Task: estimate the r2SCAN+rVV10 result for D019 Ti3Ga (P63/mmc).
Answer: density 5.53 g/cm³, energy above competing phases -3 meV/atom, cohesive energy 4.80 eV/atom and states at Fermi level 0.60 per eV per atom

Q: What does r2SCAN+rVV10 give for Ag2 Mg1 Sr1 (P6_3/mmc)?
A: The shear modulus is 18 GPa and the Young's modulus is 47 GPa.

Task: estimate the HSE06 hybrid DFT result for praseodymium stannate pyrochlore (remark: 4f levels left out).
Answer: calculated band gap 4.38 eV

Q: What does the study of a defect (r2SCAN, against HSE06's band edges) give for the point defect Mg_i in cubic strontium titanate?
A: The defect's formation energy in mid-gap, under the growth that favours it is 0.44 eV and the interstitial's formation energy in mid-gap, from its element is -0.12 eV.

Q: What does r2SCAN meta-GGA give for Ni1 V3 Zr2 (P6_3/mmc)?
A: The calculated band gap is 0.00 eV.

Task: estimate the r2SCAN meta-GGA result for the (1 1 0) As2 K2 Pt1 surface (Cmcm).
Answer: surface energy 0.25 J/m²

Q: What does r2SCAN meta-GGA give for Co2 Mn5 (R-3m)?
A: The volume is 12.7 Å³ per atom.

Q: What does r2SCAN meta-GGA give for Rh3 V1 (Pm-3m)?
A: The volume is 13.4 Å³ per atom.
In the lab, it shows a volume of 13.55 Å³/atom (diffraction).